DFT results

We ran BLYP on ordered InP0.2Sb0.8 (#160) and found that its mean density of states in a window of roughly ±0.2 eV centred on EF is 0.071 states/eV per atom.

We ran HISS on Zn3Hg3Se2S4 (#8) and found that its frequency of the lowest Γ-point optical mode (negative values denote imaginary frequencies) is 29.25 cm⁻¹.

We ran LAK on delafossite AgAlO2 (R-3m) and found that its calculated bandgap is 1.92 eV. Experimentally, it has an optical gap of 3.6 eV (powder, diffuse reflectance).

We ran r²SCAN on La6N4SO (C2/m) and found that its cell volume per atom is 19.5 A^3/atom.

When CsVOBr3Cl (#1) is calculated with HSE06, the mixing energy relative to CsVOCl4 and CsVOBr4 in the C2 structure is -1.159 meV/atom.

We ran MACE-MPA-0 (machine-learned potential) on IrCuAl2 (P-6m2) and found that its Hill shear modulus is 67.75 GPa, its Hill-averaged Young's modulus is 175.1 GPa, its C11 is 217.7 GPa, its C12 is 82.74 GPa, its C13 is 106.7 GPa and its C33 is 246.5 GPa.

We ran PBEsol on AgBiSTe (#160) and found that its frequency of the lowest Γ-point optical mode (negative values denote imaginary frequencies) is 62.69 cm⁻¹.

We ran rVV10 on SrBi2S4 (#166) and found that its calculated minimum direct band gap is 0.870 eV.

We ran rev-vdW-DF2 on AlTe (#166) (started as C2/m) and found that its calculated bandgap is 0.91 eV.

When ZrSnPtSe6 (#8) is calculated with evGW@r2SCAN, the calculated bandgap is 1.55 eV.

When SnGeSi (#12) (-0.8% biaxial strain in the (100) plane) is calculated with r²SCAN, the lattice parameter a is 13.78 angstrom, the lattice constant b is 4.113 angstrom, the lattice parameter c is 5.865 angstrom, the density is 4.829 g/cc, the average nearest-neighbor distance ⟨dNN⟩ is 2.466 angstrom and the min. Sn–1NN distance is 2.600 angstrom.

We ran PET-OMAD-S+D3(BJ) (machine-learned potential) on AuSeBr (P-1) and found that its cell volume per atom is 24.8 A^3/atom. Measurements on AuSeBr (Pnma) find a volume of 25.44 Å³/atom (diffraction).

When Ti2Nb (#139) is calculated with PET-MAD-S 1.6 (machine-learned potential), the formation energy from the elements is 0.10 eV atom⁻¹.

We ran AM05 on Li2YLuSeS3 (#6) and found that its reciprocal of the direction-averaged inverse hole effective mass is 0.834 m0.

We ran HSE06 on TaNbMo3 (#160) and found that its frequency of the lowest Γ-point optical mode (negative values denote imaginary frequencies) is 172.6 cm⁻¹.

When VTa4NbC6 (P-3m1) is calculated with HISS, the cell volume per atom is 10.5 A^3/atom.

When Ba2IrPtO6 (#225) is calculated with r²SCAN (remark: not the ground state), the spin polarisation near the Fermi level is -72.55 % and the highest spin moment of any atom is 1.218 μB.

We ran PET-OMat-S (machine-learned potential) on Sc3NiCu2 (#65) (-3% biaxial strain in the (001) plane) (remark: without LO-TO splitting) and found that its top zone-centre optical mode is 243 cm⁻¹.

We ran LC-ωPBE on BaSrZrPdO6 (F-43m) and found that its bulk modulus B0 is 189 GPa.

When GaIn2P3 (#44) is calculated with PET-MAD-S 1.6 (machine-learned potential), the Hill shear modulus is 36.62 GPa, the Hill-averaged Young's modulus is 93.26 GPa, the Voigt-Reuss-Hill Poisson ratio ν_VRH is 0.273, the Vickers hardness predicted by an empirical model is 5.530 GPa, the longitudinal sound velocity vl (polycrystalline) is 5.071 km s⁻¹ and the S-wave velocity of the polycrystalline material is 2.832 km s⁻¹.

We ran G0W0+BSE on CaSbO2Cl (#11) (+2% biaxial strain in the (001) plane) and found that its exciton binding energy (lowest direct state) is 0.838 eV, its EX (lowest bright state) is 5.236 eV and its real part of the complex refractive index at 589 nm with excitonic effects is 2.011.

We ran HSE06 on ScZrPd4Ga2 (#187) (remark: doubtful: it includes the strain energy of another functional's geometry) and found that its formation energy from the elements is -0.96 eV atom⁻¹.

When LiHF2 (#166) is calculated with r²SCAN, the formation energy from the elements is -2.46 eV atom⁻¹. When it is measured, the formation enthalpy is -945.3 kJ/mol (298 K).

We ran PBEsol on Zr3C2As (#194) and found that its bulk modulus B0 is 190 GPa.